Ga2 Sn1 Te1 (space group I-42d)
functional: vdW-DF2
atomic volume: 35 A^3/atom

InAs (space group P63/mmc)
functional: MS2
near-Fermi-level density of states (DOS, window half-width ≈ 0.2 eV): 0.373 states/eV per atom
mean Fermi velocity ⟨vF⟩: 7.542 10⁵ m/s

niobium nitride (space group I4_1md)
functional: rev-vdW-DF2
isotropic shear modulus μ (Hill approximation): 233.3 GPa
VRH-averaged elastic modulus E: 562.9 GPa
elastic stiffness coefficient c11: 693.0 GPa
elastic stiffness coefficient c12: 148.4 GPa
elastic stiffness coefficient c13: 145.2 GPa
lab value: NbN (hexagonal epsilon-NbN, P63/mmc): shear modulus = 200.5 GPa (ceramic, 300 K, ultrasonic interferometry); NbN (hexagonal): Young's modulus = 480 GPa

gallium(II) sulfide (space group R-3m)
functional: mBEEF
electron effective mass m*: 0.25 m_e

Al1 Ga3 O8 Zn2 (space group R-3m), under +3.6% shear between [1-100] and [0001]
functional: DFT-PBEsol
electron effective mass m*: 0.26 m_e

Se2 Te1 Ti1 (space group Pm), uniaxial [100] strain of +1.2%
functional: HSE06+D3(BJ)
remark: doubtful: the average over energy may be far from the value at the Fermi level itself, and can even change the other way
near-Fermi-level density of states (DOS, window half-width ≈ 0.2 eV): 0.099 states/eV per atom

Fe1 Mn1 Re1 Ta4 W1 (space group Pmm2)
functional: DFT-r2SCAN
calculated band gap Eg: 0.0 eV

Co1 Fe1 Mn1 Ni1 (space group P2/m)
functional: DFT (LDA)
remark: not the ground state; doubtful: it includes the strain energy of another functional's geometry
enthalpy of formation: 0.0 eV/atom

cobalt antimonate (space group P-31m)
functional: PBEsol+SOC
maximum atom-resolved spin moment: 2.609 μ_B
magnitude of the largest atomic orbital magnetic moment: 0.165 μ_B
lab value: CoSb2O6 (P42/mnm): ordered moment = 3.3 μB (for Co, give or take 0.2, extrapolated to 0 K, by neutron diffraction)

Pb3 Ru7 (space group C2/m)
functional: PET-OMAD-S (machine-learned potential)
enthalpy of formation: 0.6 eV/atom

Pb4 S2 Se3 Sn1 (space group R-3m)
functional: r2SCAN+rVV10
enthalpy of formation: -0.6 eV/atom

B1 Cu2 In1 S4 (space group I-4)
functional: TASK
electron effective mass m*: 0.29 m_e